Calculated properties

[LAK] hexagonal ordered Ta0.5Nb0.5N (P-6) (remark: doubtful: it includes the strain energy of another functional's geometry): formation energy = -1.19 eV/atom
[PET-MAD-S 1.6 (machine-learned potential)] tetragonal Mg3F2Br4 (I4/mmm): formation energy = -2.31 eV/atom
[MACE-MPA-0 (machine-learned potential)] rhombohedral ordered In0.8Ga0.2N (R-3m): formation energy = 0.22 eV/atom
[DFT-PBEsol] WMo (Cmmm) (remark: doubtful: it includes the strain energy of another functional's geometry): formation energy = 0.01 eV/atom
[vdW-DF] C49 TiSi2 (Cmcm): formation energy = -0.38 eV/atom; vs lab value: TiSi2 (Fddd): formation enthalpy -160 kJ/mol, or -0.554 eV/atom (mass spectrometry)
[DFT-PBEsol] monoclinic MgZnAs2O7 (C2): formation energy = -1.65 eV/atom
[PET-OMat-S+D3(BJ) (machine-learned potential)] trigonal MgHg2Zn3Se6 (magnesium mercury zinc selenide) (P31m): formation energy = -0.56 eV/atom
[DFT-PBE] trigonal Hf2NbN3 (hafnium niobium nitride) (P-3m1) (remark: doubtful: it includes the strain energy of another functional's geometry): formation energy = -1.56 eV/atom
[DFT-PBE] monoclinic Mo6Ni11C5 (molybdenum nickel carbide) (C2/m): formation energy = 0.01 eV/atom
[DFT-PBEsol] rhombohedral CdMnSSe (R3m) (remark: not the ground state): formation energy = -0.40 eV/atom
[DFT (LDA)] orthorhombic B2NAs (Amm2) (remark: doubtful: it includes the strain energy of another functional's geometry): formation energy = 0.01 eV/atom
[PBE+D3(BJ)] hexagonal WMoP2Cl2 (P-6m2): formation energy = -0.12 eV/atom
[PBE+D3(BJ)] MgB2H8 (P-3m1): formation energy = -0.12 eV/atom
[DFT (LDA)] trigonal InB3N2P2 (P3m1) (remark: doubtful: it includes the strain energy of another functional's geometry): formation energy = 0.39 eV/atom
[DFT (LDA)] hexagonal Fe3TlTe3 (iron thallium telluride) (P6_3/m): formation energy = -0.09 eV/atom
[MACE-MPA-0 (machine-learned potential)] In2BP3 (P3m1): formation energy = 0.12 eV/atom